Computed values

With BEEF-vdW, we obtain for ZnLiRbS2 (#15) a formation energy per atom of -1.18 eV/atom. Calculations on AlGaMgSeS2Te (#1) ((001) biaxial strain, ε∥ = +1.6%, ε⊥ = 0) with r²SCAN (remark: without LO-TO splitting) yield a top zone-centre optical mode of 425 cm-1. With MS-B86bl, we obtain for Al4CuIr3 (#123) a DOS within ~0.2 eV of EF of 0.324 states/eV per atom. With GGA-PBEsol, we obtain for Mg4HgS2Se3 (R3m) (+1.2% shear strain between [11-20] and [0001]) a softest optical mode frequency at q = 0 (negative if unstable) of 21.65 cm-1. With HSE, we obtain for Al5Ir (#47) (+1.6% isotropic strain within the (010) plane) a softest optical mode frequency at q = 0 (negative if unstable) of 106.9 cm-1. Calculations on cristobalite-type AlPO4 (I-4) (+1.5% uniaxial strain along [100]) with GGA-PBEsol yield a softest optical mode frequency at q = 0 (negative if unstable) of 104.1 cm-1. With B1WC, we obtain for RaAuSeF (P4/nmm) (-1.5% biaxial strain in the (110) plane) a theoretical minimum direct energy gap of 1.102 eV. With r²SCAN, we obtain for Ga4PAs2N (#38) a mean atomic volume of 19.0 Å3/atom. With HSE, we obtain for CaAlGa3O7 (P1) (remark: without LO-TO splitting) a top zone-centre optical mode of 879 cm-1. With HSE, we obtain for Pb3SnCs4Sb4 (#156) a theoretical band gap of 0.65 eV. Calculations on SiC3 (#157) with HSE yield a theoretical band gap of 2.81 eV. With PBEsol+D3(BJ)-ATM, we obtain for CdCaAsH (#186) (at the lattice parameters of CaCdPH) a theoretical minimum direct energy gap of 1.606 eV. With r²SCAN, we obtain for ordered In0.4Al0.6N (#166) a softest optical mode frequency at q = 0 (negative if unstable) of 91.25 cm-1, a directionally averaged lattice thermal conductivity κL at 300 K of 11.67 W/m·K, a basal-plane (⊥ c) lattice thermal conductivity at T = 300 K of 12.91 W/m·K, a c-axis κ_lat at 300 K of 9.175 W/m·K and a directionally averaged lattice thermal conductivity at 300 K without isotope scattering of 11.68 W/m·K. Calculations on Zr3TiSSe7 (#156) (+0.5% isotropic strain within the (0001) plane) with r2SCAN+D3(BJ) yield a theoretical band gap of 0.33 eV. Calculations on Au5Ti (#65) with GGA-PBEsol yield a mean atomic volume of 16.8 Å3/atom. Calculations on α-germanium(II) telluride (#160) (uniaxial ε_[11-20] = +3%, ε⊥ = 0) with r²SCAN yield a theoretical minimum direct energy gap of 0.888 eV. With TM, we obtain for AlZnNi (#131) a mean atomic volume of 14.5 Å3/atom. Calculations on CuK3C4N4 (#161) with r²SCAN yield a theoretical minimum direct energy gap of 4.411 eV. With BEEF-vdW, we obtain for AlInZn2Pd2Ti2 (#115) a mean atomic volume of 16.2 Å3/atom. With GGA-PBEsol, we obtain for ScTiAg2 (Pmma) a ρ of 7.125 g/cm³, a mean nearest-neighbour distance of 2.807 angstrom, a lattice parameter a of 6.807 angstrom, a unit cell dimension b of 3.147 angstrom, a lattice parameter c of 6.713 angstrom and an avg. NN distance at the Ag site (12 neighbors) of 2.951 angstrom. Calculations on titanium trialuminide (#221) (at 12 gigapascals) with GW (G₀W₀@PBEsol) yield a theoretical band gap of 0.00 eV. In experiments on TiAl3 (phase not stated) at ambient pressure, the band gap is 0 eV (metallic, no gap). With HSE, we obtain for La5Ag (P4/mmm) an incompressibility of 26 GPa. Calculations on chalcopyrite cadmium germanium diarsenide (+1.2% shear deformation between [001] and [110]) with B1WC yield a theoretical band gap of 0.41 eV. When unstrained CdGeAs2 (I-42d) is measured, the band gap is 0.57 eV. With r²SCAN, we obtain for WZnCa2O6 (#87) a ρ of 6.032 g/cm³, a mean nearest-neighbour distance of 2.025 angstrom, a lattice parameter a of 5.456 angstrom, a lattice parameter c of 7.869 angstrom and an avg. NN distance at the Ca site (12 neighbors) of 2.764 angstrom. Calculations on Pt3Nb (#194) (at the lattice parameters of NbIr3) with SCAN yield a DOS within ~0.2 eV of EF of 0.595 states/eV per atom. With LDA, we obtain for BaAuNaTeSe (#3) (ε_[010] = -0.8%, uniaxial) a theoretical minimum direct energy gap of 2.070 eV. Calculations on PbGe3 (Cmcm) with LDA yield a DOS within ~0.2 eV of EF of 0.110 states/eV per atom. With GGA-PBEsol, we obtain for Zr2VCr (R-3m) a formation energy per atom of 0.23 eV/atom. With HSE, we obtain for GaAlIn2NAs3 (#8) a mean atomic volume of 21.6 Å3/atom. With r²SCAN, we obtain for ZnBaOSe (#186) a conduction-band effective mass of 0.22 mₑ. Calculations on BeZnS2 (P-4m2) with PBEsol+D3(BJ) yield a formation energy per atom of -0.99 eV/atom. With r2SCAN+SOC, we obtain for AgRb2GaF6 (P-3m1) a mean atomic volume of 18.8 Å3/atom.